First-principles data

PbTa3S6 [P6_3/mcm, #193] / r2SCAN+rVV10 / theoretical band gap E_g: 0.00 eV; vs expt.: band gap = 0 eV (a metal, no gap)
CaAg2Se2 [P-3m1, #164] / an optimally tuned hybrid with spin-orbit coupling / theoretical band gap E_g: 1.78 eV
AgZnGaSe3 [Cm, #8] / HSE06 / theoretical band gap E_g: 1.06 eV
Sc2O2Se [P63/mmc] / DD-r2SCANH with spin-orbit coupling / theoretical band gap E_g: 2.34 eV
CaAlGe2 [P-3m1, #164] / r2SCAN / theoretical band gap E_g: 0.00 eV
Mg2GeSiN4 [Pmn2_1, #31] / an optimally tuned hybrid with spin-orbit coupling / theoretical band gap E_g: 4.68 eV
rhombohedral lead niobate [R3m, #160] / HSE06 / theoretical band gap E_g: 4.02 eV
AlGeP [R3m] / HSE06 / theoretical band gap E_g: 1.16 eV
IGZO [R3m, #160] / r2SCANh / theoretical band gap E_g: 2.73 eV; vs expt.: ZnInGaO4 (R-3m): band gap = 3.27 eV (powder, optical gap)
TmCuTe2 [P3m1] / HSE06 (remark: 4f levels left out) / theoretical band gap E_g: 1.24 eV
SnGeO4 [I41md] / HSE06 / theoretical band gap E_g: 3.06 eV
In2AlP3 [I-4m2, #119] / r2SCANh / theoretical band gap E_g: 2.30 eV